Calculated properties

In the lab, unstrained ZnS (16-layer polytype, P63mc) shows a volume of 19.78 Å³/atom (diffraction). Within DFT (r2SCAN), hexagonal ZnS (space group #186) (under biaxial strain of +1% in the (0001) plane) is found to have a V/N of 19.8 Å^3/atom.

orthorhombic AlBP₂ (space group #26) was studied in DFT (r2SCAN), where its formation energy per atom equals -0.39 eV per atom.